Computed values

Q: What does rev-vdW-DF2 give for delta-AuSn?
A: The lattice parameter a is 4.375 angstrom and the c-axis lattice parameter is 5.645 angstrom.
Experimentally, it has a = 4.322, c = 5.523 Å (NiAs-type hexagonal, literature experimental structure).

Task: estimate the vdW-DF2 result for defect chalcopyrite ZnGa2Se4 [I-4].
Answer: lattice parameter a 5.772 angstrom and c-axis lattice parameter 11.384 angstrom
In experiments on ZnGa2Se4 (I-4), a = 5.496, c = 10.99 Å (defect chalcopyrite, 298 K, structure assignment uncertain).